Relaxed structures from a DFT study of Pd on Si's site in HfSiO4 (I41/amd)

They can include metastable forms and reference structures, such as a clean host or a free molecule. Learned potentials proposed many of the starting structures, and made any amorphous part.

A periodic cell (Hf16O64PdSi15, charge -4), relaxed in r2SCAN with forces of up to 0.20 eV/Å left:
96
Lattice="6.5812 -6.5812 5.9708 6.5812 6.5812 5.9708 -6.5812 -6.5812 5.9708" pbc="T T T"
O 1.214 -1.66 2.683
O -1.236 -1.59 2.695
Si -0.006 -1.621 3.751
Hf 3.225 1.591 3.828
O 3.273 -2.881 4.174
O 3.245 -0.465 4.175
O -0.096 -2.862 4.821
O 0.106 -0.456 4.87
Hf -0.061 -4.957 5.242
Si 3.248 -1.681 5.253
O -2.097 -5.173 5.595
O 4.456 -4.951 5.632
O 2.047 -4.96 5.671
O -4.451 -4.839 5.68
O 2.051 1.641 5.664
O 4.488 1.625 5.705
O 2.038 -1.692 6.328
O 4.462 -1.617 6.322
Si 3.279 -4.948 6.738
Hf -0.084 -1.664 6.727
Hf 6.556 -1.719 6.687
Hf 6.563 5.047 6.699
Si -3.254 -4.745 6.837
Si 3.258 1.636 6.766
O 6.59 -6.222 6.984
O 6.431 -3.62 6.976
O 0.117 -3.75 7.13
O -2.436 -3.328 7.068
O -0.024 -6.165 7.168
O 6.556 0.431 7.151
O 6.561 2.867 7.157
O 3.282 -6.171 7.799
O -3.169 -6.114 7.83
O 3.302 -3.736 7.823
O 3.243 0.409 7.822
O 3.258 2.861 7.831
Hf -3.313 -8.185 8.214
Hf 3.287 -8.226 8.231
Si -0.001 -4.933 8.24
O 8.969 -4.001 8.196
Hf 3.26 -1.666 8.226
Si 6.554 1.647 8.22
O -1.244 -8.202 8.623
O 1.201 -8.206 8.61
O 1.199 -1.709 8.625
O -1.238 -1.642 8.607
O 7.769 -1.622 8.646
O 5.315 -1.649 8.674
Pd 7.199 -4.702 8.772
O -1.242 -4.886 9.302
O 1.202 -4.948 9.324
O 5.326 1.636 9.284
O 7.746 1.659 9.334
O 5.332 -5.055 9.54
Si -0.016 -8.196 9.687
Si -0.027 -1.67 9.685
Si 6.557 -1.675 9.717
Hf 9.854 1.601 9.737
Hf 3.375 -4.955 9.754
Hf 3.266 1.63 9.799
O 3.153 -7.017 10.082
O 9.938 -2.884 10.15
O 3.219 -0.468 10.111
O 3.376 -9.42 10.156
O 3.267 -2.879 10.153
O 9.858 -0.439 10.172
O -0.006 -9.421 10.711
O -0.014 -0.441 10.709
O -0.035 -6.982 10.763
O -0.029 -2.875 10.773
O 6.583 -0.439 10.795
O 6.52 -2.825 10.876
Si 3.318 -8.178 11.214
Hf -0.018 -4.922 11.227
Si 3.273 -1.654 11.213
Si 9.873 -1.66 11.212
Hf 6.481 -4.959 11.255
Hf 0.001 -11.515 11.391
O 2.024 -4.955 11.664
O 4.436 -4.917 11.749
O 4.54 -7.75 12.168
O 2.085 -8.263 12.275
O 4.489 -1.655 12.286
O 8.643 -1.683 12.279
O 11.065 -1.666 12.312
O 2.075 -1.642 12.3
Hf 6.566 -1.654 12.702
Si 3.203 -4.963 12.78
O 6.623 -6.173 13.182
O 6.573 -3.712 13.183
O 3.215 -3.714 13.82
O 3.173 -6.179 13.852
Hf 3.256 -8.42 14.134
Si 6.575 -4.946 14.253
O 5.311 -4.948 15.257
O 7.801 -4.93 15.314

A periodic cell (Hf42O168PdSi41, charge -2), relaxed in r2SCAN:
252
Lattice="-13.1625 0 5.9708 -6.5812 -13.1625 0 3.2906 3.2906 14.927" pbc="T T T"
O -4.469 -8.116 0.299
Si -3.287 -4.933 0.745
O -6.215 -10.151 0.805
O -6.629 -12.744 0.963
O -9.898 -12.757 1.827
O -3.274 -6.145 1.828
O -3.293 -3.717 1.824
Pd -7.086 -11.022 2.24
Si -6.576 -4.925 2.234
Hf -3.281 -1.637 2.248
O -7.778 -8.294 2.618
O -5.341 -8.201 2.648
O -5.369 -1.656 2.646
O -1.234 -1.621 2.682
O -11.973 -11.519 3.332
O -7.794 -4.933 3.313
O -5.362 -4.931 3.315
O -5.363 -11.47 3.514
O -7.953 -11.896 3.674
Si -6.565 -8.25 3.711
Hf -9.868 -4.942 3.731
Hf -3.283 -4.943 3.721
Si -6.577 -1.649 3.734
Hf -9.893 -11.552 3.846
O -9.846 -7.018 4.142
O -9.867 -2.875 4.14
O -9.869 -9.445 4.163
O -3.282 -7.002 4.153
O -3.289 -2.888 4.16
O -3.404 -0.467 4.178
O -13.158 -9.442 4.814
O -6.618 -9.428 4.834
O -13.151 -7.007 4.809
O -6.592 -7.013 4.781
O -6.58 -2.868 4.809
O -6.583 -0.435 4.818
O 0.082 -0.501 4.888
Hf -6.575 -11.559 5.201
Hf -13.183 -11.517 5.233
Si -9.867 -8.227 5.234
Hf -13.16 -4.919 5.244
Hf -6.58 -4.948 5.214
Si -9.869 -1.65 5.214
Si -3.315 -1.677 5.243
O -17.605 -11.598 5.56
O -11.08 -4.944 5.633
O -8.653 -4.938 5.635
O -4.51 -4.943 5.636
O -2.07 -4.942 5.637
O -15.223 -11.515 5.66
O -11.128 -11.519 5.689
O -8.689 -11.47 5.79
O -15.212 -8.227 6.288
O -11.088 -8.219 6.309
O -8.666 -8.22 6.328
O -4.504 -8.23 6.305
O -4.52 -1.683 6.335
O -11.079 -1.646 6.29
O -8.654 -1.643 6.296
O -2.087 -1.644 6.31
Si -16.47 -11.523 6.719
Hf -13.158 -8.225 6.722
Hf -6.587 -8.248 6.706
Si -9.869 -4.93 6.717
Si -3.29 -4.941 6.708
Hf -6.594 -1.646 6.725
Hf -13.167 -1.518 6.692
Si -9.926 -11.503 6.789
O -13.168 -10.297 7.141
O -13.159 -6.156 7.134
O -6.591 -6.161 7.114
O -13.166 -3.721 7.122
O -6.595 -3.725 7.122
O -6.594 0.426 7.143
O -6.577 -10.285 7.16
O -0.006 0.408 7.165
O -16.485 -10.283 7.766
O -3.288 -6.155 7.788
O -9.873 -6.144 7.8
O -9.87 -3.714 7.794
O -3.289 -3.725 7.79
O -9.891 0.429 7.802
O -3.351 0.429 7.848
O -9.949 -10.286 7.864
Si -13.191 -11.515 8.224
Si -6.592 -11.517 8.21
Hf -16.46 -8.235 8.2
Hf -9.874 -8.216 8.227
Hf -3.291 -8.231 8.214
Si -13.161 -4.923 8.201
Si -6.591 -4.946 8.193
Hf -9.894 -1.625 8.207
Hf -3.298 -1.641 8.219
O -14.378 -8.222 8.621
O -11.945 -8.215 8.633
O -7.803 -8.224 8.631
O -5.362 -8.223 8.625
O -5.375 -1.651 8.632
O -11.947 -1.636 8.616
O -7.809 -1.65 8.622
O -1.222 -1.649 8.625
O -14.396 -11.51 9.302
O -11.967 -11.518 9.304
O -14.375 -4.942 9.289
O -11.944 -4.941 9.288
O -7.802 -4.94 9.281
O -5.37 -4.942 9.261
O -1.229 1.65 9.296
O 1.212 1.643 9.289
Hf -16.588 -11.514 9.728
Hf -9.894 -11.508 9.73
Si -13.168 -8.223 9.704
Si -6.58 -8.226 9.701
Hf -9.877 -4.926 9.698
Hf -3.29 -4.927 9.673
Si -13.156 -1.639 9.701
Si -6.596 -1.645 9.703
Si -0.002 -1.643 9.696
O -16.441 -9.432 10.117
O -9.865 -9.431 10.143
O -9.866 -7 10.125
O -3.293 -7.001 10.108
O -9.877 -2.868 10.122
O -3.289 -2.845 10.098
O -9.876 -0.44 10.128
O -3.291 -0.42 10.13
O -13.16 -9.434 10.789
O -6.585 -9.444 10.779
O -13.166 -7.008 10.784
O -6.581 -7.004 10.773
O -13.165 -2.887 10.76
O -6.596 -2.863 10.779
O -6.587 -0.434 10.787
O -0.003 -0.428 10.777
Hf -13.191 -11.515 11.177
Si -16.449 -8.224 11.195
Si -9.862 -8.211 11.211
Si -3.293 -8.221 11.193
Hf -13.161 -4.933 11.187
Hf -6.586 -4.934 11.178
Si -9.87 -1.651 11.203
Si -3.288 -1.642 11.195
Hf -0.002 1.649 11.188
O -4.514 -4.86 11.541
O -15.216 -11.516 11.643
O -11.087 -4.938 11.612
O -8.657 -4.931 11.605
O -2.068 -4.878 11.553
O 2.074 1.609 11.577
O -4.513 1.653 11.615
O -2.078 1.651 11.617
O -17.658 -11.543 11.711
O -4.524 -8.232 12.244
O -15.235 -8.225 12.281
O -11.082 -8.212 12.284
O -8.648 -8.213 12.292
O -11.067 -1.674 12.305
O -8.647 -1.649 12.279
O -4.507 -1.642 12.269
O -2.068 -1.639 12.269
Si -3.297 -4.885 12.615
Hf -13.158 -8.227 12.688
Hf -6.56 -8.219 12.699
Si -9.868 -4.938 12.688
Hf -13.155 -1.646 12.685
Hf -6.579 -1.644 12.685
Hf 0.008 -1.64 12.679
Si -9.838 1.636 12.725
Si -3.296 1.654 12.692
O -13.151 -10.296 13.105
O -6.58 -10.3 13.1
O -13.151 -6.157 13.099
O -6.584 -6.139 13.077
O -13.154 -3.724 13.093
O -6.582 -3.715 13.099
O -6.573 0.424 13.103
O 0 0.431 13.092
O -3.331 -6.121 13.615
O -3.284 -3.68 13.715
O -16.42 -10.303 13.798
O -9.872 -10.292 13.77
O -9.867 -6.153 13.77
O -9.857 -3.729 13.775
O -9.828 0.418 13.805
O -3.294 0.435 13.766
Hf -9.86 -8.224 14.191
Hf -3.253 -8.239 14.203
Si -13.151 -4.938 14.171
Si -6.577 -4.938 14.172
Hf -9.866 -1.654 14.19
Hf -3.285 -1.629 14.182
Si -6.57 1.645 14.175
Si -0.003 1.644 14.179
O -14.375 -8.221 14.592
O -11.94 -8.223 14.594
O -7.796 -8.213 14.625
O -5.381 -8.19 14.57
O -11.939 -1.653 14.601
O -7.789 -1.66 14.597
O -5.359 -1.644 14.589
O -1.211 -1.638 14.587
O -14.371 -4.937 15.241
O -5.36 -4.936 15.243
O -1.227 1.641 15.248
O -7.787 -4.959 15.263
O -11.937 -4.934 15.256
O -7.782 1.643 15.256
O -5.355 1.642 15.257
O 1.205 1.631 15.258
Hf -3.254 -4.92 15.562
Si -13.159 -8.224 15.671
Si -6.558 -8.241 15.694
Hf -9.862 -4.943 15.675
Si -6.57 -1.656 15.672
Hf -9.866 1.637 15.673
Hf -3.283 1.651 15.68
O -16.451 -9.441 16.085
O -9.881 -9.441 16.091
O -9.875 -7.011 16.093
O -9.861 -2.876 16.091
O -3.286 -2.832 16.07
O -9.869 -0.449 16.088
O -3.289 -0.412 16.087
O -13.158 -9.448 16.739
O -13.158 -7.002 16.741
O -13.159 -2.86 16.742
O -6.565 -2.875 16.75
O -6.511 -7.028 16.787
O -6.57 -0.441 16.75
Si -9.883 -8.228 17.175
Hf -13.155 -4.933 17.154
Hf -6.566 -4.949 17.167
Si -9.865 -1.659 17.172
Hf -6.572 1.64 17.155
O -8.647 1.597 17.541
O -11.073 -4.939 17.574
O -8.641 -4.946 17.581
O -4.502 1.642 17.579
O -15.219 -8.223 18.209
O -11.104 -8.226 18.246
O -11.086 -1.655 18.241
O -8.643 -1.661 18.241
Si -9.864 1.604 18.622
Hf -13.169 -8.235 18.659
Si -9.86 -4.935 18.661
O -13.126 -3.71 19.04
O -6.561 2.839 19.04
O -13.163 -6.141 19.063
O -9.849 2.844 19.634
O -9.871 0.4 19.704
Si -13.132 -4.915 20.131
O -11.948 -1.649 20.557

A periodic cell (Hf42O168PdSi41), relaxed in r2SCAN:
252
Lattice="-13.1625 0 5.9708 -6.5812 -13.1625 0 3.2906 3.2906 14.927" pbc="T T T"
O -4.511 -8.212 0.316
Si -3.29 -4.935 0.746
O -6.596 -10.265 0.81
O -6.593 -12.721 0.859
O -9.824 -12.727 1.837
O -3.299 -6.155 1.823
O -3.283 -3.718 1.826
Pd -6.575 -11.441 2.242
Si -6.579 -4.922 2.239
Hf -3.28 -1.639 2.243
O -7.788 -8.282 2.635
O -5.377 -8.283 2.634
O -1.206 -1.592 2.647
O -5.355 -1.636 2.657
O -11.953 -11.516 3.321
O -7.796 -4.931 3.317
O -5.362 -4.927 3.314
O -7.808 -11.584 3.643
Si -6.582 -8.254 3.733
Hf -9.87 -4.941 3.732
Hf -3.29 -4.935 3.728
Si -6.575 -1.642 3.734
Hf -9.901 -11.522 3.775
O -9.858 -7.019 4.143
O -3.307 -7.016 4.138
O -9.864 -2.867 4.144
O -3.277 -2.858 4.144
O -9.878 -9.449 4.158
O -3.307 -0.429 4.16
O -13.168 -9.45 4.814
O -13.163 -7.022 4.811
O -6.582 -7.01 4.786
O -6.58 -2.861 4.81
O -6.584 -0.428 4.816
O -6.583 -9.434 4.858
O 0 -0.462 4.887
Hf -13.185 -11.52 5.235
Si -9.873 -8.228 5.231
Hf -13.162 -4.954 5.225
Hf -6.583 -4.938 5.216
Si -9.87 -1.647 5.219
Si -3.292 -1.649 5.233
Hf -6.585 -11.532 5.364
O -17.657 -11.516 5.577
O -11.089 -4.943 5.637
O -8.658 -4.936 5.636
O -4.509 -4.93 5.628
O -2.075 -4.934 5.628
O -15.243 -11.517 5.662
O -11.118 -11.515 5.655
O -8.686 -11.51 5.737
O -15.244 -8.243 6.306
O -11.093 -8.224 6.307
O -8.662 -8.226 6.316
O -4.506 -8.228 6.309
O -11.089 -1.654 6.295
O -8.66 -1.633 6.306
O -4.512 -1.649 6.307
O -2.081 -1.646 6.318
Si -16.489 -11.519 6.712
Hf -13.166 -8.232 6.719
Hf -6.585 -8.224 6.718
Si -9.874 -4.933 6.717
Si -3.291 -4.931 6.706
Hf -13.159 -1.66 6.69
Hf -6.584 -1.647 6.719
Si -9.923 -11.511 6.761
O -13.166 -10.301 7.139
O -13.167 -6.159 7.129
O -6.587 -6.152 7.115
O -13.161 -3.724 7.135
O -6.591 -3.719 7.122
O -6.585 0.428 7.138
O -6.586 -10.291 7.19
O -0.003 0.418 7.195
O -16.524 -10.313 7.809
O -9.92 -10.293 7.834
O -9.876 -6.147 7.799
O -3.289 -6.148 7.779
O -9.88 -3.713 7.794
O -3.293 -3.716 7.788
O -9.928 0.437 7.808
O -3.338 0.432 7.832
Si -13.163 -11.518 8.216
Hf -16.463 -8.233 8.206
Hf -9.876 -8.22 8.221
Hf -3.289 -8.224 8.198
Si -13.164 -4.943 8.209
Si -6.589 -4.936 8.198
Hf -9.879 -1.638 8.211
Hf -3.294 -1.639 8.216
Si -0.001 1.647 8.257
O -14.389 -8.237 8.624
O -11.953 -8.223 8.625
O -7.802 -8.218 8.626
O -5.365 -8.219 8.622
O -1.216 -1.651 8.629
O -11.955 -1.589 8.616
O -7.805 -1.639 8.623
O -5.372 -1.647 8.622
O -14.382 -11.518 9.29
O -11.954 -11.515 9.305
O -14.382 -4.947 9.284
O -11.947 -4.944 9.287
O -7.803 -4.933 9.28
O -5.37 -4.936 9.269
O -1.224 1.646 9.319
O 1.227 1.647 9.31
O -18.518 -11.587 9.618
Hf -16.428 -11.523 9.747
Hf -9.878 -11.509 9.725
Si -13.17 -8.229 9.703
Si -6.583 -8.224 9.701
Hf -9.874 -4.932 9.701
Hf -3.291 -4.92 9.672
Si -13.162 -1.621 9.714
Si -6.587 -1.641 9.702
Si 0.003 -1.645 9.705
O -16.449 -9.449 10.124
O -9.871 -9.435 10.131
O -9.874 -7.003 10.12
O -3.289 -6.996 10.085
O -9.885 -2.858 10.114
O -3.293 -2.844 10.101
O -9.854 -0.43 10.13
O -3.29 -0.417 10.126
O -13.164 -9.444 10.784
O -6.588 -9.442 10.78
O -13.169 -7.011 10.779
O -6.588 -7.005 10.776
O -13.162 -2.872 10.759
O -6.589 -2.858 10.778
O -6.582 -0.426 10.783
O 0.001 -0.43 10.786
Si -3.293 -8.22 11.147
Si -16.456 -8.227 11.196
Si -9.873 -8.216 11.204
Hf -13.162 -4.936 11.188
Hf -6.584 -4.932 11.181
Si -9.87 -1.65 11.204
Si -3.289 -1.638 11.194
Hf -6.567 1.646 11.201
Hf 0.005 1.645 11.206
O -15.211 -11.523 11.62
O -11.088 -4.935 11.607
O -8.657 -4.93 11.603
O -4.51 -4.878 11.562
O -2.069 -4.878 11.563
O -4.501 1.653 11.619
O -2.07 1.652 11.622
O -17.644 -11.518 11.709
O -4.518 -8.223 12.213
O -15.236 -8.223 12.271
O -11.09 -8.219 12.279
O -8.657 -8.217 12.286
O -11.08 -1.651 12.29
O -8.65 -1.652 12.28
O -4.505 -1.637 12.273
O -2.072 -1.639 12.273
Si -3.29 -4.879 12.632
Hf -13.16 -8.225 12.687
Hf -6.588 -8.223 12.683
Si -9.871 -4.936 12.685
Hf -13.161 -1.655 12.696
Hf -6.579 -1.646 12.688
Hf 0.003 -1.647 12.686
Si -9.822 1.641 12.727
Si -3.283 1.657 12.697
O -13.149 -10.301 13.105
O -6.578 -10.304 13.096
O -13.156 -6.154 13.093
O -6.581 -6.145 13.085
O -13.158 -3.723 13.089
O -6.584 -3.716 13.095
O -6.568 0.428 13.104
O 0.002 0.426 13.105
O -3.289 -6.12 13.646
O -3.289 -3.688 13.746
O -16.401 -10.301 13.792
O -9.866 -10.291 13.776
O -9.869 -6.152 13.767
O -9.864 -3.724 13.769
O -9.821 0.421 13.799
O -3.283 0.44 13.773
Hf -3.296 -8.225 14.041
Hf -9.87 -8.221 14.189
Si -13.156 -4.938 14.171
Si -6.582 -4.935 14.171
Hf -9.865 -1.655 14.19
Hf -3.287 -1.621 14.177
Si -6.565 1.645 14.183
Si 0.005 1.646 14.18
O -5.388 -8.225 14.531
O -14.375 -8.223 14.587
O -11.943 -8.225 14.593
O -7.803 -8.223 14.618
O -11.941 -1.654 14.601
O -7.789 -1.657 14.596
O -5.357 -1.645 14.594
O -1.215 -1.64 14.593
O -14.375 -4.933 15.241
O -5.361 -4.92 15.243
O -7.79 -4.953 15.262
O -11.941 -4.934 15.253
O -7.777 1.641 15.265
O -5.349 1.643 15.262
O 1.224 1.633 15.255
O -1.207 1.658 15.266
Hf -3.292 -4.888 15.615
Si -13.161 -8.227 15.669
Si -6.555 -8.229 15.668
Hf -9.868 -4.942 15.671
Si -6.572 -1.653 15.674
Hf -9.855 1.633 15.678
Hf -3.281 1.655 15.681
O -16.452 -9.448 16.067
O -9.878 -9.441 16.095
O -9.879 -7.009 16.093
O -9.863 -2.877 16.089
O -3.289 -2.846 16.086
O -9.867 -0.448 16.09
O -3.285 -0.416 16.088
O -13.155 -9.445 16.746
O -13.158 -7.007 16.744
O -6.519 -7.023 16.766
O -13.156 -2.861 16.754
O -6.569 -2.872 16.753
O -6.572 -0.438 16.755
Si -9.88 -8.225 17.172
Hf -13.158 -4.933 17.153
Hf -6.573 -4.946 17.166
Si -9.868 -1.661 17.169
Hf -6.569 1.641 17.16
O -8.647 -4.951 17.582
O -11.082 -4.939 17.575
O -11.082 1.602 17.564
O -8.645 1.601 17.556
O -4.498 1.646 17.58
O -15.229 -8.225 18.183
O -11.084 -1.659 18.248
O -8.65 -1.664 18.246
O -11.094 -8.226 18.255
Si -9.863 1.598 18.632
Hf -13.164 -8.227 18.651
Si -9.869 -4.947 18.657
O -13.163 -6.147 19.056
O -13.156 -3.717 19.067
O -6.579 2.856 19.061
O -9.863 0.402 19.734
O -9.864 2.836 19.657
Si -13.161 -4.936 20.141
O -11.944 -1.65 20.566

A periodic cell (Hf42O168PdSi41, charge +2), relaxed in r2SCAN:
252
Lattice="-13.1625 0 5.9708 -6.5812 -13.1625 0 3.2906 3.2906 14.927" pbc="T T T"
O -4.519 -8.21 0.327
Si -3.288 -4.935 0.746
O -6.585 -12.78 0.914
O -6.572 -10.248 0.907
O -9.833 -12.722 1.833
O -3.299 -6.153 1.825
O -3.279 -3.718 1.827
Pd -6.589 -11.509 2.237
Hf -3.292 -1.649 2.242
Si -6.579 -4.889 2.251
O -7.786 -8.269 2.643
O -5.377 -8.266 2.644
O -1.203 -1.605 2.649
O -5.359 -1.628 2.657
O -11.989 -11.516 3.309
O -7.797 -4.918 3.323
O -5.362 -4.914 3.321
O -7.848 -11.532 3.568
Hf -9.993 -11.517 3.737
Si -6.582 -8.243 3.745
Hf -9.871 -4.937 3.733
Hf -3.29 -4.934 3.734
Si -6.579 -1.639 3.734
O -9.885 -9.455 4.15
O -9.861 -7.021 4.138
O -3.304 -7.018 4.136
O -9.867 -2.865 4.147
O -3.276 -2.851 4.139
O -3.302 -0.417 4.151
O -13.172 -9.46 4.808
O -6.584 -9.45 4.843
O -13.165 -7.033 4.808
O -6.583 -7.01 4.802
O -6.581 -2.856 4.813
O -6.587 -0.423 4.813
O 0.003 -0.425 4.848
Hf -13.201 -11.524 5.237
Si -9.874 -8.231 5.226
Hf -13.162 -4.982 5.214
Hf -6.583 -4.93 5.225
Si -9.874 -1.647 5.223
Si -3.289 -1.641 5.228
Hf -6.58 -11.519 5.38
O -17.688 -11.519 5.602
O -11.111 -11.517 5.637
O -11.093 -4.947 5.637
O -8.658 -4.937 5.638
O -4.508 -4.928 5.632
O -2.075 -4.931 5.631
O -15.255 -11.52 5.651
O -8.663 -11.514 5.678
O -15.248 -8.245 6.308
O -11.093 -8.23 6.302
O -8.657 -8.23 6.305
O -4.51 -8.232 6.299
O -11.097 -1.661 6.301
O -8.663 -1.633 6.311
O -4.508 -1.646 6.303
O -2.072 -1.639 6.307
Si -16.489 -11.519 6.706
Si -9.904 -11.515 6.731
Hf -13.164 -8.244 6.716
Hf -6.585 -8.209 6.726
Si -9.875 -4.939 6.716
Si -3.291 -4.93 6.71
Hf -13.158 -1.769 6.718
Hf -6.58 -1.65 6.717
O -13.157 -10.31 7.129
O -13.166 -6.183 7.128
O -6.582 -6.148 7.125
O -13.16 -3.765 7.143
O -6.585 -3.718 7.127
O -6.573 0.424 7.13
O -6.577 -10.3 7.177
O 0.006 0.429 7.178
O -16.508 -10.313 7.803
O -9.883 -10.297 7.802
O -9.873 -6.152 7.798
O -3.292 -6.148 7.783
O -9.883 -3.719 7.794
O -3.29 -3.716 7.794
O -9.924 0.439 7.806
O -3.303 0.429 7.801
Si -13.125 -11.524 8.205
Hf -16.45 -8.221 8.207
Hf -9.876 -8.22 8.212
Hf -3.291 -8.221 8.187
Si -13.163 -4.985 8.221
Si -6.584 -4.933 8.208
Hf -9.865 -1.653 8.211
Hf -3.29 -1.644 8.212
Si 0.01 1.646 8.261
O -14.384 -8.246 8.624
O -11.95 -8.236 8.622
O -7.8 -8.222 8.621
O -5.367 -8.222 8.62
O -11.956 -1.606 8.617
O -7.798 -1.638 8.624
O -5.365 -1.645 8.62
O -1.212 -1.647 8.625
O -14.344 -11.52 9.28
O -11.924 -11.518 9.293
O -14.382 -4.959 9.291
O -11.946 -4.958 9.293
O -7.801 -4.932 9.286
O -5.366 -4.934 9.285
O -1.214 1.645 9.316
O 1.234 1.645 9.315
O -18.485 -11.521 9.534
Hf -16.338 -11.52 9.708
Hf -9.86 -11.512 9.714
Si -13.164 -8.237 9.703
Si -6.583 -8.224 9.701
Hf -9.871 -4.936 9.703
Hf -3.291 -4.924 9.686
Si -13.16 -1.63 9.72
Si -6.579 -1.642 9.703
Si 0.004 -1.646 9.706
O -16.442 -9.455 10.117
O -9.868 -9.44 10.118
O -9.874 -7.007 10.115
O -3.295 -7 10.086
O -9.882 -2.853 10.109
O -3.29 -2.854 10.114
O -9.857 -0.421 10.121
O -3.284 -0.421 10.115
O -13.16 -9.453 10.783
O -6.584 -9.442 10.782
O -13.166 -7.018 10.78
O -6.587 -7.007 10.78
O -13.161 -2.864 10.775
O -6.581 -2.857 10.782
O -6.574 -0.423 10.78
O 0.006 -0.429 10.786
Si -3.3 -8.225 11.139
Si -16.455 -8.23 11.19
Si -9.876 -8.222 11.194
Hf -13.161 -4.944 11.195
Hf -6.586 -4.93 11.191
Si -9.869 -1.643 11.198
Si -3.287 -1.637 11.193
Hf -6.542 1.644 11.209
Hf 0.008 1.644 11.215
O -17.658 -11.522 11.646
O -15.21 -11.523 11.604
O -11.088 -4.933 11.607
O -8.656 -4.931 11.604
O -4.509 -4.911 11.599
O -2.073 -4.912 11.599
O 2.083 1.624 11.614
O -4.489 1.654 11.614
O -2.062 1.655 11.618
O -4.514 -8.225 12.225
O -15.239 -8.226 12.268
O -11.09 -8.224 12.275
O -8.66 -8.221 12.277
O -11.085 -1.642 12.278
O -8.651 -1.647 12.275
O -4.502 -1.632 12.275
O -2.072 -1.634 12.276
Hf -13.163 -8.227 12.685
Hf -6.602 -8.222 12.677
Si -9.87 -4.933 12.684
Si -3.291 -4.896 12.67
Hf -13.159 -1.663 12.7
Hf -6.578 -1.646 12.688
Hf 0.003 -1.648 12.688
Si -9.833 1.639 12.698
Si -3.275 1.663 12.694
O -13.151 -10.303 13.102
O -6.569 -10.299 13.105
O -13.163 -6.154 13.096
O -6.576 -6.151 13.097
O -13.162 -3.724 13.096
O -6.58 -3.717 13.1
O -6.567 0.43 13.102
O 0.006 0.429 13.107
O -3.293 -6.141 13.72
O -16.431 -10.303 13.762
O -9.862 -10.286 13.772
O -9.868 -6.149 13.765
O -9.867 -3.72 13.767
O -3.289 -3.693 13.768
O -9.847 0.423 13.773
O -3.279 0.447 13.771
Hf -3.3 -8.225 14.022
Hf -9.88 -8.216 14.179
Si -13.162 -4.94 14.178
Si -6.577 -4.934 14.177
Hf -9.864 -1.655 14.182
Hf -3.287 -1.602 14.17
Si -6.569 1.645 14.184
Si 0.01 1.646 14.185
O -14.383 -8.227 14.585
O -11.95 -8.224 14.591
O -7.799 -8.223 14.602
O -5.361 -8.224 14.562
O -11.941 -1.65 14.597
O -7.79 -1.649 14.593
O -5.355 -1.639 14.595
O -1.216 -1.638 14.595
O -14.38 -4.935 15.255
O -11.945 -4.936 15.256
O -7.787 -4.947 15.265
O -5.353 -4.922 15.253
O -7.787 1.642 15.26
O -5.355 1.647 15.264
O 1.233 1.63 15.261
O -1.202 1.661 15.269
Si -13.169 -8.227 15.667
Si -6.567 -8.226 15.659
Hf -9.872 -4.935 15.666
Hf -3.291 -4.811 15.666
Si -6.574 -1.645 15.673
Hf -9.855 1.634 15.674
Hf -3.285 1.664 15.676
O -16.455 -9.452 16.059
O -9.89 -9.436 16.086
O -9.891 -7.005 16.084
O -9.866 -2.87 16.084
O -3.289 -2.817 16.098
O -9.867 -0.437 16.088
O -3.285 -0.399 16.088
O -13.168 -9.444 16.748
O -13.171 -7.01 16.747
O -6.54 -7.022 16.761
O -13.161 -2.862 16.756
O -6.568 -2.865 16.752
O -6.578 -0.432 16.756
Si -9.916 -8.22 17.155
Hf -13.16 -4.934 17.16
Hf -6.586 -4.931 17.165
Si -9.868 -1.656 17.164
Hf -6.568 1.642 17.165
O -8.653 -4.954 17.578
O -11.089 -4.944 17.574
O -8.646 1.623 17.576
O -4.502 1.653 17.581
O -15.248 -8.227 18.194
O -11.114 -8.226 18.25
O -11.084 -1.658 18.247
O -8.653 -1.663 18.245
Hf -13.17 -8.227 18.645
Si -9.875 -4.955 18.652
Si -9.861 1.606 18.652
O -13.175 -6.155 19.068
O -13.16 -3.719 19.071
O -6.589 2.862 19.07
O -9.862 0.401 19.745
O -9.867 2.852 19.701
Si -13.168 -4.937 20.147
O -11.941 -1.652 20.566
